Calculated properties

crystal & space group & case & method & result & experiment \\
\hline
NaTlS₂ & No. 122 & - & r2SCAN meta-GGA & formation energy from the elements -0.69 eV per atom & - \\
LiCuZr₂S₄ & No. 12 & - & r2SCAN meta-GGA & volume 17.1 Å³ per atom & - \\
FeRhIr & No. 38 & - & r2SCAN meta-GGA & largest site-resolved magnetic moment 3.17 μ_B; saturation magnetization 0.00 T; magnitude of the spin polarisation P at the Fermi energy 0.0 %; FM stabilisation energy against the most favourable competing order -94 meV per magnetic atom & - \\
Ta3IrB4 & Pmmm & no spin & DFT (PBE) & formation energy from the elements -0.69 eV per atom & - \\
KSnCl₃ & No. 62 & - & G0W0 with the Bethe-Salpeter equation (from r2SCAN) & lowest direct exciton energy (G0W0+BSE) 4.60 eV; calculated electron–hole binding energy counted in the optical gap E_opt 0.63 eV & - \\
Na3CrO4 & I-42m & - & r2SCAN meta-GGA & D_calc 2.64 g/cc; energy of cohesion 4.23 eV per atom & - \\
CsVO₂Cl₂ & No. 62 & - & r2SCAN meta-GGA & magnetic moment 0.00 Bohr magnetons per atom & - \\
CeVO₄ & No. 152 & - & HSE06 hybrid DFT & calculated band gap 2.89 eV & CeVO4 (I41/amd): band gap 1.8 eV (powder, diffuse reflectance) \\
PbSn₂O₅ & No. 12 & - & r2SCAN meta-GGA & D_calc 8.01 g/cc; energy of cohesion 4.63 eV per atom & - \\
RbLiSO₄ & No. 33 & - & PBE0 & calculated band gap 7.83 eV & - \\
CrUO6 & Ama2 & - & r2SCAN+U & volume 21.5 Å³ per atom & - \\
KO₃ & No. 140 & compare: mixture & DFT (PBEsol) & band gap calculated with the PBEsol functional 1.01 eV & - \\
LiTlPdF₆ & No. 148 & - & r2SCAN meta-GGA & magnetic moment 0.00 Bohr magnetons per atom & - \\
NaTiVF₆ & No. 1 & - & r2SCAN+U & magnetic moment 0.00 Bohr magnetons per atom & - \\
chalcopyrite CdSnAs2 & I-42d & - & r2SCAN+rVV10 & volume 28.0 Å³ per atom & - \\
RbK₂Pd₂Au₅ & No. 65 & - & r2SCAN meta-GGA & formation energy from the elements -0.24 eV per atom & - \\
Mo₂O₃ & No. 206 & - & r2SCAN+U & largest site-resolved magnetic moment 1.77 μ_B; saturation magnetization 0.00 T & - \\
Cs₂PbMnF₆ & No. 194 & - & r2SCAN+U & largest site-resolved magnetic moment 4.21 μ_B; saturation magnetization 0.00 T; FM stabilisation energy against the most favourable competing order -6 meV per magnetic atom & - \\
AcNiO₃ & No. 221 & - & r2SCAN meta-GGA & largest site-resolved magnetic moment 1.04 μ_B; saturation magnetization 0.20 T; magnitude of the spin polarisation P at the Fermi energy 100 % & - \\
YNbO₄ & No. 13 & - & r2SCAN meta-GGA & shear modulus 69.9 GPa; modulus of elasticity in tension 183 GPa & - \\
SrPtGeSb₂ & No. 107 & - & DFT (PBEsol) & ωln 8.0 meV; London penetration depth λL in the clean limit 55 nm; clean-limit coherence length 363 nm; superconducting gap variation over the Fermi surface 60 %; λ⟨ω²⟩ 80 meV² & - \\
LaMnSiF & No. 129 & - & r2SCAN+rVV10 & formation energy from the elements -1.94 eV per atom & - \\
SrBi2O6 & P-31m & - & DFT (PBE) & D_calc 6.67 g/cc; ΔE vs. competing phases 12 meV per atom; energy of cohesion 4.18 eV per atom & - \\
RbCaF3 & Pm-3m & - & DFT (PBE) & volume 18.4 Å³ per atom & volume 17.56 Å³/atom (diffraction) \\